Computed values

| Compound | Space group | System | experiment | Method | Result |
|---|---|---|---|---|---|
| monoclinic K$_2$MgP$_2$S$_6$ | P2$_1$/c, monoclinic | - | - | r2SCAN+rVV10 | density 2.22 g/cm3; energy relative to the most stable decomposition products -11 meV/atom; cohesive energy (E$_{coh}$) 3.69 eV/atom |
| trigonal Sr$_2$TeF$_2$ | P$\bar{3}$m1, trigonal | - | - | r2SCAN+rVV10 | computed band-gap energy 1.91 eV |
| trigonal CaZn$_2$P$_2$ | P$\bar{3}$m1, trigonal | (01$\bar{1}$1) surface | CaZn2P2 (P-3m1): ionisation energy = 5 eV (powder, photoelectron yield spectroscopy) | r2SCAN meta-GGA | ionization potential 4.00 eV |
| cubic In$_{16}$N$_{15}$ | I$\bar{4}$3m, cubic | treated as non-magnetic | - | r2SCAN meta-GGA | V/N 16.1 Å³/atom |